Calculated properties

## CaTiSiO5 (calcium titanium silicate) (space group C2/c), +3% biaxial strain in the (100) plane
DFT (LDA) results
volume: 11.7 Å³/atom
experiment: unstrained CaTiSiO5 (C2/c): volume = 12.44 Å³/atom (diffraction)

## LaLuO3 (space group I4/mcm)
DFT-PBE results
electron effective mass: 1.01 m_e